Simulation summary

Within PBE, perovskite CaZrS3 in Pnma is found to have a mean atomic volume of 22 Å³/atom.
Within PBE, ilmenite-type MgO₃Sn is found to have a mean atomic volume of 12 Å³/atom.
Al₂GaInO₆ in Cm, no. 8 was studied in MACE-MPA-0 (machine-learned potential), where its mean atomic volume equals 11 Å³/atom.
Within optB86b-vdW, orthorhombic SeSn in Pnma, no. 62 is found to have a mean atomic volume of 27 Å³/atom. Experimentally, SeSn (Fm-3m) has a volume of 27.27 Å³/atom (diffraction).
3R-MoS2 in R3m was studied in rev-vdW-DF2, where its mean atomic volume equals 18 Å³/atom. In the lab, it shows a volume of 17.73 Å³/atom (diffraction).
Within SevenNet-0 (machine-learned potential), Al₄As₅Ga in Imm2, no. 44 is found to have a mean atomic volume of 24 Å³/atom.
Within GFN1-xTB (tight binding), Al₂GaIn₂P₅ in R3m, no. 160 is found to have a mean atomic volume of 23 Å³/atom.
bcc In was studied in LDA, where its mean atomic volume equals 25 Å³/atom. Experiment gives In (I4/mmm) a volume of 26.14 Å³/atom (diffraction).
Within r2SCAN, O₆SnSr₂Ti in P4/mmm, no. 123 is found to have a mean atomic volume of 13 Å³/atom.
Pb10ZnCdTe12 in C2/m was studied in r2SCAN, where its mean atomic volume equals 33 Å³/atom.
Within PET-MAD-S 1.6 (machine-learned potential), H₃La₄N₃ in P2/m, no. 10 is found to have a mean atomic volume of 17 Å³/atom.
Within PET-OMAD-S (machine-learned potential), CGe₅Si₂ in P3m1, no. 156 is found to have a mean atomic volume of 19 Å³/atom.
Within SevenNet-l3i5 (machine-learned potential), BiRuO3 in R3c is found to have a mean atomic volume of 13 Å³/atom.
Within r2SCAN, HfO₈Zr₃ in Immm, no. 71 is found to have a mean atomic volume of 13 Å³/atom.
Within LDA, Mg₂PtSi in P6₃/mmc, no. 194 is found to have a mean atomic volume of 16 Å³/atom. Experimentally, it has a volume of 16.73 Å³/atom (diffraction).
Ni3Sn4 in C2/m was studied in LDA, where its mean atomic volume equals 17 Å³/atom. In the lab, Ni3Sn4 (C2/m) shows a volume of 17.86 Å³/atom (diffraction).
SiTe2 in P-3m1 was studied in LDA, where its mean atomic volume equals 27 Å³/atom.
CoMn in P4/mmm, no. 123 was studied in MEAM (force field), where its mean atomic volume equals 11 Å³/atom.
MgZnSn2O6 in Pmc21 was studied in PBE, where its mean atomic volume equals 11 Å³/atom.
6R-Se₂Ta in R3m, no. 160 was studied in PBE+D3(BJ), where its mean atomic volume equals 21 Å³/atom. Measurements on Se2Ta (P63/mmc) find a volume of 21.67 Å³/atom (diffraction).
Within PBE, LaIrSi3 in I4mm is found to have a mean atomic volume of 18 Å³/atom. Experimentally, it has a volume of 18.04 Å³/atom (diffraction).
Within r2SCAN, TiSe in Pnma is found to have a mean atomic volume of 18 Å³/atom. In the lab, it shows a volume of 17.56 Å³/atom (diffraction).
Co₂Fe₂MnSi₂V in P4̄m2, no. 115 was studied in PET-OMat-S (machine-learned potential), where its mean atomic volume equals 11 Å³/atom.
Within r2SCAN+D3(BJ)-ATM, chalcopyrite AgInSe₂ in I4̄2d, no. 122 is found to have a mean atomic volume of 28 Å³/atom. In experiments on it, the volume is 27.00 Å³/atom (diffraction).